r²SCAN run on TaPd2Au6 intermetallic [No. 12], (001) slab, 12.2 Å slab finished: work function = 4.89 eV
LDA run on C [No. 191], atomically thin sheet, 1-layer-thick film finished: work function = 4.59 eV [expt.: C (graphene monolayer, P63/mmc): work function = 4.4 eV (monolayer, UPS)]
GGA-PBEsol run on CrMn2Ga intermetallic [No. 123], (110) slab, 8.0 Å slab (remark: doubtful) finished: work function = 4.82 eV
LDA run on L10 IrV(101), 13.1 Å slab finished: work function = 4.40 eV
HISS run on Ca2Mg3Y intermetallic [No. 123], (110) slab, 10.8 Å slab finished: work function = 3.32 eV
r2SCAN+SOC run on MnP-type PdGe(110), 4.5 Å slab finished: work function = 4.75 eV
GGA-PBEsol run on Fe3Co2Ni2 intermetallic [No. 160], (11-20) slab, 6.2 Å slab finished: work function = 4.37 eV
GGA-PBEsol run on GaAl2Sb3 (gallium aluminum antimonide) [No. 9], (010) slab, 6.5 Å slab (remark: doubtful) finished: work function = 4.87 eV